At the AFQMC level, ordered BiSBr0.5Cl0.5 in Pmm2 shows a cohesive energy of 2.967 eV/atom.

At the LDA level, Ge3 S2 Se2 Te2 in P3m1 shows an energy of formation of -0.13 eV per atom.

According to HSE06, Fe3 Ga2 In1 Nb3 Ni3 in Imm2 has a net moment of 0.56 μB per atom.

According to r2SCAN, the Ti-Rh-Pd compound Ti4RhPd in P4/mmm ((001) in-plane biaxial strain of -2%) has a density of states within about 0.2 eV of the Fermi level of 0.595 states/eV per atom, an energy relative to the unstrained cell of 6.494 meV/atom and a mean in-plane stress, positive in tension of -2.974 GPa.

At the PET-OMAD-S (machine-learned potential) level, Mn in R-3m (+2% biaxial strain in the (0001) plane, other dimensions held) (remark: without LO-TO splitting) shows a top optical phonon of 288 cm⁻¹.

At the optB86b-vdW level, Si5C in P-6m2 shows a density of states within about 0.4 eV of the Fermi level of 0.129 states/eV per atom.

At the PBEsol level, FeV in Pm-3m (-1% biaxial strain in the (001) plane) shows a volume of 11.4 Å³ per atom. Experimentally, unstrained FeV (Pm-3m) has a volume of 12.32 Å³/atom (diffraction).

At the LDA level, C1 O1 Ti4 in P2/m shows a density of states within about 0.2 eV of the Fermi level of 0.932 states/eV per atom.

At the r2SCAN level, V2AlC MAX phase in P63/mmc shows a lattice constant a of 2.885 Å, a lattice constant c of 13.12 Å, a density of 4.948 g/cm³, a mean distance to the nearest neighbour of 2.188 Å, a shortest distance from V to its first shell of neighbours of 2.010 Å and a longest distance from V to its first shell of neighbours of 2.010 Å. Experiment gives it a = 2.91, c = 13.14 Å (powder, XRD) and a density of 4.81 g/cm³ (polycrystal).

At the r²SCAN+rVV10 level, Sn7PbO12 (tin lead oxide) in P1 shows an energy of formation of -1.51 eV per atom.

According to PBEsol, InGa3P3As in Cm has an energy of formation of -0.33 eV per atom.

At the HSE06 level, the Ca-Al-La compound CaAl2La in Fm-3m shows a theoretical band gap of 0.00 eV.